Computed values

Within rVV10, monoclinic C$_{13}$H$_{10}$N$_{4}$Te$_{5}$ in C2, No. 5 (ε$_{biax}$ = -0.75% in the (010) plane) (remark: doubtful) is found to have an average electron effective mass of 3.13 m0.
Within DFT-LDA, trigonal H$_{8}$TiAs$_{2}$F$_{6}$ in P-3m1, No. 164 (remark: doubtful) is found to have an average electron effective mass of 4.70 m0.
cubic V$_{6}$AlSn in Pm-3, No. 200 was studied in DFT-LDA (remark: doubtful), where its E$_{f}$ equals -0.11 eV atom⁻¹.
orthorhombic Sc$_{5}$Sb in Cmmm, No. 65 (pressure: 0.5 GPa) was studied in r2SCAN meta-GGA, where its a equals 4.439 Å, its cell length b equals 14.09 Å, its lattice parameter c equals 4.478 Å, its density ρ equals 4.110 g/cm3, its mean nearest-neighbour distance equals 3.144 Å and its smallest first-neighbour distance of antimony equals 3.153 Å.
Within r²SCAN+rVV10, Al5WCo4 in P4/mmm is found to have a mean atomic volume of 12.0 A^3/atom.
tetragonal Pt$_{5}$Pd$_{2}$Zn in I4/mmm, No. 139 (ε$_{biax}$ = -2.4% in the (100) plane) was studied in SOGGA11, where its calculated E$_{gap}$ equals 0.00 eV.
monoclinic TeAsI in C2, No. 5 was studied in DFT-LDA, where its average electron effective mass equals 0.31 m0.
orthorhombic PbCuPt$_{2}$O$_{6}$ in Cmmm, No. 65 was studied in DFT (PBEsol), where its total magnetic moment per atom equals 0.05 μ_B/atom.
trigonal RbAgRuCl$_{6}$ in P312, No. 149 (using the KAgRuCl$_{6}$ cell parameters) was studied in HSE06 hybrid DFT (remark: doubtful: the run may have ended in a false, metastable or unconverged electronic or spin state), where its calculated E$_{gap}$ equals 0.00 eV.
FeC4N6 in P42/mnm was studied in DFT-LDA (remark: doubtful: it includes the strain energy of another functional's geometry), where its E$_{f}$ equals 0.11 eV atom⁻¹.
tetragonal La$_{2}$YO$_{2}$ in I4/mmm, No. 139 (uniaxial strain ε = +3.6% along [100]) was studied in r²SCAN+SOC, where its density of electronic states g(E) within roughly 0.2 eV on either side of the Fermi level equals 1.063 states/eV per atom.
monoclinic Ga$_{4}$AlSb$_{5}$ in Cm, No. 8 was studied in DFT-LDA, where its mean atomic volume equals 27.9 A^3/atom.
Within vdW-DF-C09, monoclinic NbCdI$_{4}$ in C2/m, No. 12 (remark: doubtful: the cells may be in different spin or electronic states, so their differences needn't come from the stated change) is found to have an E$_{f}$ of -0.76 eV atom⁻¹.
Within GFN1-xTB (tight binding), orthorhombic Ge$_{2}$Si$_{2}$C in Imm2, No. 44 is found to have a density of electronic states g(E) within roughly 0.2 eV on either side of the Fermi level of 0.106 states/eV per atom.
Ti4NbCu3 in P4/mmm was studied in DFT-LDA, where its density of electronic states g(E) within roughly 0.2 eV on either side of the Fermi level equals 1.338 states/eV per atom, its spin polarization P close to the Fermi level equals 0.68 % and its largest atomic spin magnetic moment equals 0.637 Bohr magnetons.
Within DFT (PBEsol), tetragonal K$_{2}$TlScCl$_{6}$ in P4/mmm, No. 123 is found to have a calculated E$_{gap}$ of 0.00 eV.
Within DFT (PBEsol), orthorhombic VMnIrRh in Pmmm, No. 47 (remark: doubtful) is found to have a total magnetic moment per atom of 0.41 μ_B/atom.
Within MACE-MPA-0 (machine-learned potential), trigonal SrIr$_{2}$O$_{6}$ in P-31m, No. 162 is found to have a mean atomic volume of 14.6 A^3/atom.
Within PET-OMat-S (machine-learned potential), cubic TiVO$_{3}$ in Pm-3m, No. 221 (remark: not the ground state) is found to have a Hill shear modulus of 56.14 GPa, an aggregate Young's modulus Y (VRH) of 153.1 GPa, a stiffness matrix element C11 of 283.0 GPa, a stiffness matrix element C12 of 137.7 GPa, a stiffness matrix element C44 of 47.22 GPa and a Voigt-Reuss-Hill Poisson ratio ν$_{VRH}$ of 0.363.
Within r2SCAN meta-GGA, triclinic Sc$_{2}$InGa$_{2}$N$_{5}$ in P-1, No. 2 (P-1 ordering, 56% unlike pairs) (remark: doubtful: it includes the strain energy of another functional's geometry) is found to have an E$_{f}$ of -0.89 eV atom⁻¹.
TaN in P63/mmc (at 1.5 GPa) was studied in LDA (VWN), where its density of electronic states g(E) within roughly 0.2 eV on either side of the Fermi level equals 0.265 states/eV per atom and its mean Fermi velocity ⟨v$_{F}$⟩ equals 4.779 10⁵ m/s.
Within SevenNet-0+D3(BJ) (machine-learned potential), hexagonal SnAs$_{2}$O$_{7}$ in P6$_{3}$/m, No. 176 is found to have an E$_{f}$ of -1.33 eV atom⁻¹.
Within MACE-MPA-0 (machine-learned potential), rhombohedral RbK4AgAs2 in R-3m (remark: without LO-TO splitting) is found to have a top zone-centre optical mode of 191 cm-1.
rhombohedral Zn$_{3}$Hg$_{2}$STe$_{4}$ in R3m, No. 160 was studied in Stillinger-Weber (force field), where its Hill shear modulus equals 17.23 GPa, its aggregate Young's modulus Y (VRH) equals 46.51 GPa, its stiffness matrix element C11 equals 71.33 GPa, its stiffness matrix element C12 equals 39.85 GPa, its stiffness matrix element C13 equals 39.40 GPa and its stiffness matrix element C33 equals 86.94 GPa.
stannite CZGS in I-42m, No. 121 (uniaxial strain ε = +3% along [001]) was studied in HSE06 hybrid DFT, where its onset energy of strong light absorption (abs. coeff. 10/μm) equals 3.085 eV, its reflectance at 589 nm equals 20.77 %, its n at 589 nm equals 2.672, its absorption index k at 589 nm equals 0.067, its n at 193 nm equals 2.547 and its absorption index k at 193 nm equals 1.292. As measured, unstrained Cu2ZnGeS4 (I-4) has a refractive index of 2.65 (at 886 nm, variable-angle spectroscopic ellipsometry).
Within HSE06 hybrid DFT, orthorhombic BaCaHgP2 in Cmc2_1 is found to have a calculated E$_{gap}$ of 1.18 eV.
Within MACE-MPA-0 (machine-learned potential), tetragonal Mo$_{2}$IrGe$_{2}$ in P4/mbm, No. 127 is found to have an E$_{f}$ of 0.05 eV atom⁻¹.
Within r2SCAN meta-GGA, tetragonal MnAuZn$_{6}$ in P4/mmm, No. 123 (spin polarisation off) is found to have a calculated E$_{gap}$ of 0.00 eV.
triclinic Ga$_{2}$Sn$_{4}$BiAs in P1, No. 1 was studied in DFT (PBEsol), where its E$_{f}$ equals 0.04 eV atom⁻¹.
tetragonal TaPdAg in I4mm, No. 107 was studied in DFT (PBEsol), where its mean atomic volume equals 16.1 A^3/atom.
Within DFT (PBEsol), monoclinic Ta$_{2}$NbSbO$_{10}$ in Pm, No. 6 (ε$_{biax}$ = +3% in the (010) plane) (remark: doubtful) is found to have an orientationally averaged effective hole mass (harmonic average) of 5.559 m0.
Within PET-OMAD-S+D3(BJ) (machine-learned potential), B7N3P3As in Imm2 (+2.4% uniaxial strain along [001]) is found to have a mean atomic volume of 9.2 A^3/atom.